DFT results

Calculations on Ga2AlAs2Sb (100) (Pmn2_1) (film 8.2 angstroms in thickness) with PBE yield a VBM depth below vacuum of 4.90 eV.
Calculations on NaZnSb (100) (P4/nmm) (film 6.6 angstroms in thickness) with RPBE yield a VBM depth below vacuum of 3.22 eV.
With PBE+D3, we obtain for an atomically thin sheet of ordered In0.5Ga0.5Se (R3m) (3-layer stack) (remark: doubtful) a VBM depth below vacuum of 5.66 eV.
When WS2 (R3m) is measured, the ionisation energy is 5.74 eV (film, 1 layer). Calculations on an atomically thin sheet of WS2 (P6_3/mmc) (3-layer stack) with LDA yield a VBM depth below vacuum of 5.36 eV.
In experiments on AlN (P63mc), the ionisation energy is 9.5 eV (air-exposed epitaxial film, unchanged after sputter and anneal, synchrotron ARUPS). With HSE06@PBE, we obtain for wurtzite AlN (10-10) (P6_3mc) (film 13.5 angstroms in thickness) a VBM depth below vacuum of 6.56 eV.
With r²SCAN, we obtain for the (0001) surface of beta-Ge3N4 (P63/m) (7.7 Å film) a VBM depth below vacuum of 6.22 eV.
With HSE06@PBE, we obtain for an atomically thin sheet of skippenite (Bi2Se2Te) (R-3m) (2-layer stack) a VBM depth below vacuum of 5.89 eV.
Calculations on BN (110) (F-43m) (film 3.8 angstroms in thickness) with HSE06@PBE yield a VBM depth below vacuum of 7.15 eV.
With PBE, we obtain for ordered GaP0.25As0.75 (010) (Cm) (film 8.0 angstroms in thickness) a VBM depth below vacuum of 5.05 eV.
Calculations on Pb3S2Se (010) (Immm) (film 9.0 angstroms in thickness) with PBEsol yield a VBM depth below vacuum of 4.44 eV.
With HSE06, we obtain for ordered SnS0.5Se0.5 (11-20) (R-3m) (film 8.3 angstroms in thickness) a VBM depth below vacuum of 4.84 eV.
With HSE06@PBE, we obtain for the (10-10) surface of CsICl2 (R-3m) (7.2 Å film) a VBM depth below vacuum of 6.67 eV.
With PBEsol, we obtain for 2H delafossite CuInO2 (11-20) (film 8.3 angstroms in thickness) a VBM depth below vacuum of 4.58 eV.
Calculations on ordered Ga0.8Al0.2Sb (11-20) (R3m) (film 4.4 angstroms in thickness) with PBE yield a VBM depth below vacuum of 4.88 eV.
With PBE+D3(BJ), we obtain for Na2HgO2 (110) (I4/mmm) (film 9.8 angstroms in thickness) a VBM depth below vacuum of 4.79 eV.
Calculations on BaAl2Te4 (100) (I422) (film 12.7 angstroms in thickness) with HSE06 yield a VBM depth below vacuum of 5.90 eV.
Experiment gives CsPbBr3 (orthorhombic perovskite, Pnma) an ionisation energy of 5.3 eV (polycrystalline film, measured in air, photoelectron spectroscopy in air). Calculations on orthorhombic CsPbBr3 (010) (film 4.5 angstroms in thickness) with revTPSS yield a VBM depth below vacuum of 6.38 eV.
With HSE06, we obtain for a sheet of MgZnCl4 (P2/m) (1 layer) a VBM depth below vacuum of 8.90 eV.
With LAK, we obtain for ZnSn2O5 (001) (Cmcm) (film 15.6 angstroms in thickness) a VBM depth below vacuum of 6.80 eV.
Measurements on CdS (P63mc) find an ionisation energy of 7.21 eV. With PBE, we obtain for wurtzite CdS (11-20) (film 8.3 angstroms in thickness) a VBM depth below vacuum of 6.11 eV.
Calculations on the (001) surface of Na3AsS4 (I-43m) (14.0 Å film) with LDA yield a VBM depth below vacuum of 5.95 eV.
Calculations on Pb3Sn2S5 (010) (C2/m) (film 4.2 angstroms in thickness) with HSE06 yield a VBM depth below vacuum of 5.29 eV.
Calculations on an atomically thin sheet of ordered MoTe1.5S0.5 (Cm) (1 layer thick) with r2SCAN+rVV10 (remark: doubtful) yield a VBM depth below vacuum of 4.91 eV.
With HSE06, we obtain for Cd3SSeTe (010) (Cm) (film 8.8 angstroms in thickness) a VBM depth below vacuum of 6.23 eV.